Simulation summary

revTPSS run on rhodochrosite (MnCO₃) finished: C33 = 114 GPa, C44 = 38.5 GPa, C66 = 56.8 GPa [experiment: C33 = 133 GPa (Brillouin scattering), C44 = 44.5 GPa (Brillouin scattering), C66 = 66 GPa (Brillouin scattering)]
revPBE run on sphalerite-type CdTe finished: C33 = 42.3 GPa, C44 = 17.9 GPa, C66 = 17.9 GPa [experiment: C44 = 20.18 GPa (zinc blende, 298 K)]
GGA-PBE run on rock-salt SrSe (Fm-3m) finished: C33 = 93.1 GPa, C44 = 21.3 GPa, C66 = 21.3 GPa
vdW-DF3-opt2 run on MnB₄ (P2₁/c) finished: C33 = 538 GPa, C44 = 237 GPa, C66 = 232 GPa